Q: What does rev-vdW-DF2 give for PtWSe4 in P2/m, #10 (at 2 GPa)?
A: The N(E) within ~0.2 eV of E_F is 0.547 states/eV per atom.

Task: estimate the PET-OMat-S (machine-learned potential) result for Mg3As2 in Pn-3m, #224.
Answer: mean atomic volume 24.1 Å³/atom
When it is measured, the volume is 22.70 Å³/atom (diffraction).

Task: estimate the DFT (PBE) result for TiNiZn2 in Fm-3m, #225.
Answer: formation energy from the elements -0.22 eV atom⁻¹

Task: estimate the MACE-MPA-0 (machine-learned potential) result for BeZn3Te4 in Cc, #9.
Answer: E − E(Cm order, 42% unlike pairs) -0.123 meV per atom